Computed values

According to DD-RSH-CAM with spin-orbit coupling, MgCu2SiTe4 (space group I-42m) has a calculated band gap of 1.6 eV.
According to r²SCANh, CaMg2N2 (space group P-3m1) has a calculated band gap of 3.4 eV. In experiments on it, the band gap is 3.2 eV (trigonal P-3m1, powder, 300 K, diffuse reflectance).
According to r2SCAN meta-GGA, η6-Sn4Cu5 has a calculated band gap of 0.0 eV.
At the GW (G₀W₀@r²SCAN) level, BaCdO2 (space group Pnma) (start: r²SCAN) shows a calculated band gap of 2.5 eV.
At the G0W0 with spin-orbit coupling level, PdNa2O2 (space group Immm) shows a calculated band gap of 3.4 eV.
At the HSE06 hybrid DFT level, Al2MgCa4Si3O14 (space group P1) shows a calculated band gap of 6.0 eV.
According to HSEsol, MnHg3Ag8Ge4O16 (space group Imm2) has a calculated band gap of 0.6 eV.
According to DFT-LDA, Ag32RhY31 (space group Im-3m) has a calculated band gap of 0.0 eV.